First-principles data

| crystal | symmetry | system | theory | calculated VBM–CBM gap [eV] | experimental value |
|---|---|---|---|---|---|
| zinc blende AlAs | F4̄3m, no. 216 | (001) plane strained biaxially by -3% | HSE06@PBE | 1.9 | unstrained AlAs (F-43m): band gap 2.16 eV (approximate) |
| SrTl | Pm-3m | +2.4% biaxial strain in the (001) plane | GGA-PBE | 0.0 | - |
| LiAgFe₂O₄ | P2/m, no. 10 | - | GGA-PBE | 0.0 | - |
| CoNi | Pm3̄m, no. 221 | - | revTPSS | 0.0 | - |
| orthorhombic Cu₂CdGeS₄ | - | - | PBE0 | 2.4 | band gap 2.05 eV (orthorhombic wurtzite-like, quoted from earlier experiment) |
| LiRu2Tl | I4/mmm | - | GGA-PBE | 0.0 | - |
| 19H-SiC | - | (112̄0) plane strained biaxially by +0.75% | mBJ | 2.8 | unstrained SiC (phase not stated): band gap 3.23 eV (one of several polytypes) |
| HfSSe | P3m1 | -0.5% biaxial strain in the (0001) plane | GW (G0W0 from LDA) | 1.0 | - |
| BeZnSeTe | P3m1, no. 156 | - | GGA-PBEsol | 1.2 | - |
| CaCdSi₂O₆ | C2/c, no. 15 | - | PBE0 | 6.1 | - |
| ZnSe | P63mc | on the lattice of ZnS | rSCAN | 2.6 | unstrained ZnSe (wurtzite, P63mc): band gap 2.8 eV |
| ZrGe₃O₈ | P2/c, no. 13 | P2/c ordered phase, 25% dissimilar pairs | GGA-PBEsol | 2.7 | - |